HSE06@PBE predicts that CO2 (space group P6_322) has a calculated band gap of 7.77 eV.

PBE+D3(BJ) gives Ga3Al3As2PSb3 (space group P31c) a calculated band gap of 0.16 eV.

PBE predicts that Zr4ZnAlC2 (zirconium zinc aluminum carbide) (space group P-6m2) has a volume of 17.3 Å³ per atom.

PBE+D3(BJ) predicts that AlBNAs (space group P-6m2) (+2% strain applied along the [11-20] axis) has a volume of 15.1 Å³ per atom.

PBE gives Nb5N6 (space group P63/mcm) (-0.8% biaxial strain in the (10-10) plane) an energy relative to the unstrained cell of 2.592 meV/atom and a mean in-plane stress, positive in tension of -4.473 GPa.

PBE+D3(BJ) gives LiAsO2 (space group R-3m) a hole mass (harmonic mean over directions) of 0.981 m_e, a shear modulus (Hill average) of 56.78 GPa, a Young's modulus (Hill average) of 143.7 GPa, an elastic constant C11 of 217.2 GPa and an elastic constant C12 of 75.58 GPa.

PBE predicts that In4PAs3 (space group Cmmm) has a formation energy of -0.03 eV per atom.

SevenNet-0 (machine-learned potential) gives InGaPSb (space group Pmn2_1) a volume of 27.5 Å³ per atom.

PBEsol predicts that RuCoSi2 (ruthenium cobalt silicide) (space group P4/mmm) (under 9 GPa) has a volume of 11.0 Å³ per atom.

PBEsol predicts that Co2PtNiSi4 (space group Pm) (-1% biaxial strain in the (010) plane) has a lattice constant a of 5.119 Å, a lattice constant b of 3.358 Å, a lattice constant c of 5.732 Å, a density of 8.157 g/cm³, a mean distance to the nearest neighbour of 2.281 Å and a shortest distance from Si to its first shell of neighbours of 2.217 Å.

PBE+D3(BJ)-ATM gives NaCl-type YbSe a calculated band gap of 0.00 eV. In experiments on YbSe (Fm-3m), the optical gap is 1.5 eV (optical absorption).

rev-vdW-DF2 predicts that W2Mo2Se5Te3 (space group P3m1) (-1% strain applied along the [11-20] axis) has a calculated band gap of 0.24 eV.

r2SCAN predicts that NbO2 (niobium oxide) (space group C2/m) ((100) in-plane biaxial strain of +2.4%) has a strain normal to the (100) plane of -2.412 %.

PBE+D3(BJ) predicts that AlSb (aluminum antimonide) (space group F-43m) (+0.8% strain applied along the [110] axis) has a volume of 29.3 Å³ per atom. Experiment gives unstrained AlSb (F-43m) a volume of 28.86 Å³/atom (diffraction).

HSE06 gives β-Ge3N4 (space group P6_3/m) ((0001) in-plane biaxial strain of -1%) a calculated band gap of 3.43 eV.

rSCAN gives Ge7Si3 (space group R3m) a hole mass (harmonic mean over directions) of 0.116 m_e.

LDA predicts that SnTe (space group Pm-3m) has a longitudinal speed of sound in a polycrystal of 3.096 km/s, a transverse speed of sound in a polycrystal of 1.375 km/s and an elastic Debye temperature of 152.8 K. As measured, SnTe (Fm-3m) has a longitudinal speed of sound of 3005 m/s, a transverse speed of sound of 1838 m/s and a Debye temperature of 130 K (calorimetric, thermodynamic Debye temperature).

PBEsol predicts that SiO2 (space group P6222) (-3% uniaxial strain along [1-100]) has a mean transverse strain of 0.967 %.

PBE gives the Sr-Be-Ti-Pb compound SrBeTiPb2 (space group P4/nmm) ((001) in-plane biaxial strain of -1.5%) (remark: doubtful) a lattice constant a of 4.547 Å, a lattice constant c of 11.87 Å, a shortest distance from Pb to its first shell of neighbours of 2.543 Å, a longest distance from Pb to its first shell of neighbours of 2.744 Å and a strain normal to the (001) plane of 2.318 %.

r2SCAN gives K2SeBr6 (space group Fm-3m) (+2% uniaxial strain along [111], other dimensions held) (remark: doubtful) a hole mass (harmonic mean over directions) of 1.110 m_e.

PBEsol predicts that GaAlN2 (gallium aluminum nitride) (space group P3m1) (-0.5% strain applied along the [1-100] axis) (remark: without LO-TO splitting) has a highest zone-center phonon of 701 cm⁻¹.

PBEsol gives dolomite-type MgCdC2O6 (space group R-3) a density of 4.150 g/cm³, a mean distance to the nearest neighbour of 1.471 Å, a lattice constant a of 4.794 Å, a lattice constant c of 15.48 Å and a mean distance from the Mg site to its 6 nearest neighbours of 2.086 Å. In the lab, it shows a = 4.779, c = 15.688 Å (295 K, powder XRD).

PBE predicts that β-BeO (biaxially strained by +2% in the (001) plane, cell otherwise fixed) has a lowest optical phonon at the zone centre (negative if imaginary) of 197.0 cm⁻¹ and a mean electronic relative permittivity of 3.027. Measurements on unstrained BeO (P63mc) find an electronic permittivity of 3 (optical dielectric constant).

PBEsol gives La2ScAlO6 (lanthanum scandium aluminum oxide) (space group I4/m) ((001) in-plane biaxial strain of -0.8%) a strain normal to the (001) plane of 0.531 %.